Simulation summary

* perovskite YTiO3 (Pnma), (001) surface, 5.2 Å film: DFT-LDA electron work function 3.2 eV
* ordered Hf₀.₅Zr₀.₅S₂ (C2/m, No. 12), ultrathin sheet, 1 layer: r2SCAN+D3(BJ) cleavage energy 0.3 J m⁻²
* C15 ZrMo₂, neutral V_Zr, 24-atom cell, Mo-rich: PET-OMAD-S (machine-learned potential) E_form 4.5 eV
* cubic K2SiF6 (Fm-3m), neutral F vacancy, 36-atom cell, from the pure elements: SevenNet-l3i5 (machine-learned potential) E_form 4.8 eV
* Pb3STe2 (P-3m1): GGA-PBE calculated band gap E_g 0.7 eV
* CoNiAs2 (P-3m1): GGA-PBE atomic volume 14 Å3/atom
* nickel monoaluminide (P2₁3, No. 198), (001) slab, 9.3 Å film: GGA-PBE surface energy σ 1.8 J m⁻²
* NbMo3Se8 (Pmm2): PET-OMAD-S (machine-learned potential) (remark: doubtful: it includes the strain energy of another functional's geometry) heat of formation -0.8 eV per atom
* ordered PbSe₀.₅S₀.₅, ultrathin sheet: LAK (remark: doubtful) EA 4.8 eV
* 1T-titanium(IV) selenide: PBE+D3(BJ) atomic volume 20 Å3/atom [experiment: volume = 21.80 Å³/atom (diffraction)]
* tantalum digermanide, slab model of the (0001) surface, about 11 Å thick: GGA-PBEsol electron work function 4.4 eV
* Ni₂In₃ (P3̄m1, No. 164), Pb_In (11-fold site), 1 in 18: GGA-PBEsol substitution energy 0.7 eV